Simulation summary

PBEsol gives orthorhombic PbMg₂S₂Se in Cmc2₁ a cell volume per atom of 26.5 Å3/atom.
PET-OMat-S+D3(BJ) (machine-learned potential) predicts that orthorhombic ordered Ga₀.₂Al₀.₈N in Imm2 has a formation energy of -1.35 eV per atom.
r²SCAN predicts that rhombohedral Pb₄SnSTe₄ in R3̄m has a cell volume per atom of 32.6 Å3/atom.
PBEsol predicts that monoclinic Ca₃Hf₂ZrBi₆ in C2/m has a cell volume per atom of 28.8 Å3/atom.
SevenNet-0 (machine-learned potential) predicts that tetragonal CaZn₂AlSi in I4̄m2 has a cell volume per atom of 18.9 Å3/atom.
HSE06+D3(BJ) predicts that trigonal ordered WS₁.₂₅Se₀.₇₅ in P3m1 has a calculated band gap of 1.09 eV.
LDA gives TaRuRhGa in F-43m (on the lattice of ZrRuRhGa) an electronic density of states near the Fermi level (within about 0.2 eV) of 0.966 states/eV per atom and an average v_F of 2.401 10⁵ m/s.
HSE06 predicts that ScInGa2N4 in P2/m (+3% uniaxial strain along [001], other dimensions held) has a calculated minimum direct band gap of 1.898 eV.
PET-OMAD-S (machine-learned potential) gives tetragonal CdZn₂S₃ in I4̄m2 (+2.25% biaxial strain in the (001) plane) a cell volume per atom of 21.3 Å3/atom.
MS-B86bl gives tetragonal ordered CdSn₀.₅Ge₀.₅P₂ in I4̄ (remark: doubtful: it includes the strain energy of another functional's geometry) a formation energy of -0.08 eV per atom.
WC predicts that cubic Be₃MgTe₄ in P4̄3m has a lowest optical-branch frequency at the BZ center (negative for an imaginary mode) of 74.05 cm⁻¹.
r²SCAN gives trigonal Ga₂BP₃ in P3m1 (+1.2% uniaxial strain along [0001]) an average strain perpendicular to the loading direction of -0.219 %.
MACE-MPA-0 (machine-learned potential) gives tetragonal TaRhCu₂ in I4̄m2 a formation energy of -0.19 eV per atom.
LAK gives tetragonal Pd₃Al₂ in I4/mmm (remark: doubtful: it includes the strain energy of another functional's geometry) a formation energy of -0.73 eV per atom.
PET-OMAD-S (machine-learned potential) gives TaRh2 in Cmmm (-1.6% biaxial strain in the (001) plane) (remark: without LO-TO splitting) a highest-frequency Γ mode without LO–TO splitting of 234 cm⁻¹.
HSE06 predicts that monoclinic Ba₂SnPbO₆ in C2/m (+2% uniaxial strain along [100]) has a cell volume per atom of 14.9 Å3/atom.
MS0 gives triclinic CdAlInSeTe₃ in P1 a calculated band gap of 1.68 eV.
PET-OMat-S (machine-learned potential) gives tetragonal NaLiAg₂HfS₄ in P4̄2m a cell volume per atom of 25.2 Å3/atom.
PBEsol predicts that orthorhombic Hf₄Sn₂Bi₃Sb₃ in Fmm2 has an electronic density of states near the Fermi level (within about 0.4 eV) of 0.389 states/eV per atom, a VRH shear modulus G of 41.94 GPa, a Hill-averaged Young's modulus of 109.0 GPa, a maximum zone-centre phonon frequency ω_max of the modelled cell of 195.3 cm⁻¹, an energy relative to the composition-weighted average of Hf₂SnSb₃ and Hf₂SnBi₃ in their P4̄m2 forms of 31.62 meV/atom and a VRH Poisson's ratio of 0.299.
PBEsol gives ScSnIO6 in P312 a lowest optical-branch frequency at the BZ center (negative for an imaginary mode) of 74.33 cm⁻¹.
r²SCAN predicts that orthorhombic Mo₂IrNi in Pmmm has a density ρ of 13.17 g/cm^3, an avg. NN distance r_NN of 2.626 Å, a lattice parameter a of 2.709 Å, a lattice constant b of 3.881 Å, a c-axis lattice parameter of 5.312 Å and an average Ir-site bond length (12 nearest neighbors) of 2.713 Å.
PBEsol+DMFT predicts that tetragonal VPdNi₂Ge₂ in P4mm (at 15 GPa) has a max. long-lived d moment (PM state) of 0.660 μB, a largest instantaneous d-shell moment m_inst of 2.025 μB and a quasiparticle mass renormalisation of 1.448.
r²SCAN predicts that tetragonal Y₂LuRu₂In in I4/mmm has a formation energy of -0.50 eV per atom.
HISS gives K2Na2TiTe4 in C222 (-2% biaxial strain in the (100) plane) a calculated minimum direct band gap of 2.448 eV, an E_strained − E_unstrained of 1.503 meV/atom and an average in-plane stress (tensile positive) of -0.292 GPa.
r²SCAN gives trigonal NiCuSn₂ in P3̄m1 a cell volume per atom of 17.7 Å3/atom.
MEAM (force field) gives B19 TiPt in Pmma (+4.5% uniaxial strain along [001]) a cell volume per atom of 16.0 Å3/atom. As measured, unstrained TiPt (Pm-3m) has a volume of 16.26 Å³/atom (diffraction).
r²SCAN gives tetragonal BaCu₃In in I4mm (on the lattice of BaAg3In) a calculated band gap of 0.00 eV.
r²SCAN gives rhombohedral ordered Cd₀.₈Hg₀.₂S₀.₂Se₀.₈ in R3m (+1.6% biaxial strain in the (0001) plane) an E_strained − E_unstrained of 3.849 meV/atom and an average in-plane stress (tensile positive) of 1.353 GPa.
PBEsol gives rhombohedral LiMgH₃ in R3c (+0.75% shear strain between [11-20] and [1-100]) a lowest optical-branch frequency at the BZ center (negative for an imaginary mode) of 199.2 cm⁻¹, a mean clamped-ion dielectric constant of 4.184 and an isotropically averaged refractive index n(λ → ∞) of 2.045.
PBEsol gives orthorhombic Ta₂MoSi in Ama2 a formation energy of -0.39 eV per atom.
r²SCAN predicts that monoclinic Ir₂Au₅ in C2/m has an electronic density of states near the Fermi level (within about 0.2 eV) of 0.822 states/eV per atom.
SevenNet-0 (machine-learned potential) gives monoclinic LiPbCl₃ in Pm a K_0 of 12 GPa.